BaSr4N2S2 (#12) by r2SCAN+SOC → me* 0.34 m₀
NbMoAl (#74) by DFT (PBEsol) → softest optical mode frequency at q = 0 (negative if unstable) 90.01 cm^-1, electron-phonon coupling strength λ 0.532, electron mean free path at 300 K 3.600 nm
BaNb2O6 (#55) by DFT (PBEsol) (remark: without LO-TO splitting) → maximum zone-center phonon frequency (no LO-TO splitting) 820 cm^-1
Zr2Ir2BiSb (P-4m2) by optB88-vdW → formation energy per atom -0.69 eV per atom
Zn3Se2Te (C222) by DFT (LDA) (remark: doubtful: it includes the strain energy of another functional's geometry) → formation energy per atom -0.55 eV per atom
SnH4 (#217) by DD-RSH-CAM → computed electronic band gap 8.91 eV
Al2Ga2SbAs3 (Pmm2), -0.75% biaxial strain in the (001) plane by GFN1-xTB (tight binding) → mean atomic volume 23.8 A^3/atom
ScAl4P5 (I-4) by B1WC → mean atomic volume 21.2 A^3/atom
half-Heusler HfPtGe (F-43m) by PET-OMat-S (machine-learned potential) → softest optical mode frequency at q = 0 (negative if unstable) 161.1 cm^-1, lattice thermal conductivity at 300 K, averaged over x, y and z 13.91 W m⁻¹ K⁻¹, isotopically pure lattice thermal conductivity κ_pure at 300 K, averaged over x, y and z 14.23 W m⁻¹ K⁻¹
rutile RuO2, +1% [100] uniaxial strain by DFT (r2SCAN) → density of states within about 0.2 eV of the Fermi energy 0.509 states/eV per atom, Drude plasma energy ħω_p averaged over directions 3.440 eV, (ρλ)_avg over directions 13.75 10⁻¹⁶ Ω m², strain-induced change in total energy 0.323 meV atom⁻¹, uniaxial normal stress (compression negative) 0.998 GPa; vs experiment: unstrained RuO2 (P42/mnm): plasma energy 5.22 eV (Drude term of Drude-Lorentz fit, bulk)
Hg2GeSiAs4 (#82), -1% [001] uniaxial strain by DFT (PBEsol) → softest optical mode frequency at q = 0 (negative if unstable) 23.38 cm^-1
Mg3HfTi2Ir3Ga3 (#44) by DFT (r2SCAN) → computed electronic band gap 1.29 eV
RbScTe2 (P63/mmc), +1.6% biaxial strain in the (0001) plane by DFT (PBEsol) → strain-induced change in total energy 3.164 meV atom⁻¹, average in-plane normal stress (+ tensile, − compressive) 0.947 GPa
Ti5Ta (#189) by DFT (LDA) → density of states within about 0.2 eV of the Fermi energy 1.570 states/eV per atom
PtNiSi2 (#99) by DFT (PBEsol) → room-temperature resistivity 15.1 uOhm cm
Al2SnO5 (#63) by DFT (PBEsol) → computed electronic band gap 3.27 eV
Ca2AlN4 (#139), cell parameters taken from Ca2AlO4 by rMS-RPBEl → density of states within about 0.2 eV of the Fermi energy 0.776 states/eV per atom
half-Heusler LuPdBi (F-43m) by DFT (PBEsol) → density ρ 11.55 g/cc, mean nearest-neighbour distance 2.839 angstrom, lattice parameter a 6.557 angstrom, mean bond length between the Lu site and its 4 nearest neighbours 2.839 angstrom; vs experiment: a = 6.568 Å (half-Heusler (MgAgAs type), single crystal, 295 K, single-crystal X-ray diffraction)
Rb2K2SeS (Pmn21) by DFT (r2SCAN) → largest K–ligand distance in the first coordination shell 3.313 angstrom
rhombohedral Bi (#166), +1.5% [1-100] uniaxial strain by PET-OMat-S (machine-learned potential) → mean atomic volume 36.9 A^3/atom; vs experiment: unstrained Bi (R-3m): volume 35.39 Å³/atom (diffraction)
ScGe2 (Cmcm) by DFT (r2SCAN) → lattice parameter a 3.874 angstrom, cell parameter along the b axis 15.03 angstrom, lattice parameter c 3.788 angstrom, density ρ 5.729 g/cc, mean nearest-neighbour distance 2.681 angstrom
SnGe3S8 (#1) by PBEsol+D3(BJ) → mean atomic volume 22.0 A^3/atom
CsNO3 (#59) by DFT (PBEsol) → computed electronic band gap 3.17 eV
Pd2InAl (#123) by DFT (LDA) → mean atomic volume 15.2 A^3/atom